Computed values

crystal; space group; system; functional; remark; result; experimental value
Co-Pt-Al compound Co3Pt3Al2; Fmmm; AFM, alternating (001) planes; DFT (r2SCAN); -; "density of states within about 0.4 eV of the Fermi energy 0.553 states/eV per atom; largest on-site spin moment 1.774 Bohr magnetons"; -
TiTa2Nb3N6 (titanium tantalum niobium nitride); P3m1; -; LAK; -; density of states within about 0.4 eV of the Fermi energy 0.273 states/eV per atom; -
CrNb3S6 (chromium niobium sulfide); P6_322; non-spin-polarized; DFT (LDA); -; density of states within about 0.4 eV of the Fermi energy 0.518 states/eV per atom; -
Fe5B2Si; I4/mcm; +1.5% [001] uniaxial strain, lateral dimensions fixed; DFT (PBEsol); -; "density of states within about 0.4 eV of the Fermi energy 0.857 states/eV per atom; spin polarization P close to the Fermi level -40.55 %; largest on-site spin moment 2.136 Bohr magnetons"; -
Si7Ge3Sn4; R3m; under 4.5 GPa; DFT (PBE); -; density of states within about 0.4 eV of the Fermi energy 0.130 states/eV per atom; -
HfZrTa2O8; Pm; -4.5% uniaxial strain along [100]; rev-vdW-DF2; -; density of states within about 0.4 eV of the Fermi energy 0.391 states/eV per atom; -
Sn3CGe2; Cm; -; DFT (PBE); -; density of states within about 0.4 eV of the Fermi energy 0.153 states/eV per atom; -
MnTe (manganese telluride); Fm-3m; non-spin-polarized; DFT (LDA); -; density of states within about 0.4 eV of the Fermi energy 2.628 states/eV per atom; -
Co3S4; Fd-3m; -1.5% biaxial strain in the (110) plane; DFT (PBE); -; "density of states within about 0.4 eV of the Fermi energy 0.645 states/eV per atom; energy difference ΔE with respect to the unstrained lattice 4.126 meV atom⁻¹; average in-plane normal stress (+ tensile, − compressive) -3.039 GPa"; -
HfZrTiN3 (hafnium zirconium titanium nitride); P3m1; -; DFT (PBE); -; density of states within about 0.4 eV of the Fermi energy 0.338 states/eV per atom; -
ZnCd3O4; Pm-3m; -; WC; -; density of states within about 0.4 eV of the Fermi energy 0.051 states/eV per atom; -
Cu5HgSbO6; P-31c; -; DFT (PBE); -; density of states within about 0.4 eV of the Fermi energy 0.182 states/eV per atom; -
Mo2C (molybdenum carbide); Pbcn; -; DFT (PBEsol); -; density of states within about 0.4 eV of the Fermi energy 0.549 states/eV per atom; -
PbSiCSn; P3m1; -; DFT (LDA); -; density of states within about 0.4 eV of the Fermi energy 0.339 states/eV per atom; -
HgMnTe2; Pmmm; -; DFT (PBE); -; "density of states within about 0.4 eV of the Fermi energy 0.349 states/eV per atom; largest on-site spin moment 4.123 Bohr magnetons"; -
CeAsO4; I41/a; on the lattice of SmAsO4; DFT (PBEsol); doubtful; "density of states within about 0.4 eV of the Fermi energy 0.753 states/eV per atom; spin polarization P close to the Fermi level 87.89 %"; -
Hf2Sb (hafnium antimonide); P4/nmm; -; rVV10; -; density of states within about 0.4 eV of the Fermi energy 0.737 states/eV per atom; -
Ga4Al3N4Sb3; Cm; -; DFT (LDA); -; density of states within about 0.4 eV of the Fermi energy 0.176 states/eV per atom; -
V3TiS4Se4; P-6m2; -; r2SCAN+rVV10; -; "density of states within about 0.4 eV of the Fermi energy 0.241 states/eV per atom; spin polarization P close to the Fermi level 1.78 %; largest on-site spin moment 1.069 Bohr magnetons"; -
TiVO4 (titanium vanadium oxide); Pmn2_1; -; DFT (LDA); -; "density of states within about 0.4 eV of the Fermi energy 0.376 states/eV per atom; spin polarization P close to the Fermi level 74.20 %; largest on-site spin moment 0.756 Bohr magnetons"; -
Ti6TaVC4 (titanium tantalum vanadium carbide); Cm; under 6 GPa; DFT (PBE); -; density of states within about 0.4 eV of the Fermi energy 0.632 states/eV per atom; -
Ta5NbN6; Cm; at 5 GPa; DFT (r2SCAN); -; density of states within about 0.4 eV of the Fermi energy 0.098 states/eV per atom; -
La5Si3 (lanthanum silicide); I4/mcm; -; DFT (r2SCAN); -; density of states within about 0.4 eV of the Fermi energy 0.849 states/eV per atom; -
Zn2AgBiO4 (zinc silver bismuth oxide); Pmc2_1; biaxially strained by +4.5% in the (001) plane; DFT (PBEsol); -; "density of states within about 0.4 eV of the Fermi energy 0.332 states/eV per atom; average in-plane normal stress (+ tensile, − compressive) 6.514 GPa"; -
NbMo2ReS8; P-6m2; -; PBE+D3(BJ); -; "density of states within about 0.4 eV of the Fermi energy 0.395 states/eV per atom; spin polarization P close to the Fermi level 8.98 %; largest on-site spin moment 0.357 Bohr magnetons"; -
Ti8Al4CN3; P-3m1; -; DFT (PBEsol); -; density of states within about 0.4 eV of the Fermi energy 0.440 states/eV per atom; -
Cd6B2C3O3; Pmm2; -; DFT (PBE); -; density of states within about 0.4 eV of the Fermi energy 0.193 states/eV per atom; -
Nb4C3Ge; P6_3/mmc; -; DFT (PBEsol); -; density of states within about 0.4 eV of the Fermi energy 0.408 states/eV per atom; -
VMoO5 (vanadium molybdenum oxide); P4/n; shear strain of +3.6% between the [001] and [110] directions; DFT (LDA); -; "density of states within about 0.4 eV of the Fermi energy 0.234 states/eV per atom; spin polarization P close to the Fermi level 24.77 %; largest on-site spin moment 0.601 Bohr magnetons"; unstrained VMoO5 (P4/n): ordered moment = 0.41 μB (for V, 2 K, neutron powder diffraction)
HfWO4 (hafnium tungsten oxide); P2_1/c; +1% uniaxial deformation along [010]; DFT (PBE); -; "density of states within about 0.4 eV of the Fermi energy 0.561 states/eV per atom; energy difference ΔE with respect to the unstrained lattice 0.379 meV atom⁻¹; σ_uniaxial (tensile > 0) 1.187 GPa"; -
RuNbO4; P21/c; -; AM05; -; density of states within about 0.4 eV of the Fermi energy 0.318 states/eV per atom; -
Nb2S3Te; Imm2; -; PBE+D3(BJ); -; density of states within about 0.4 eV of the Fermi energy 0.683 states/eV per atom; -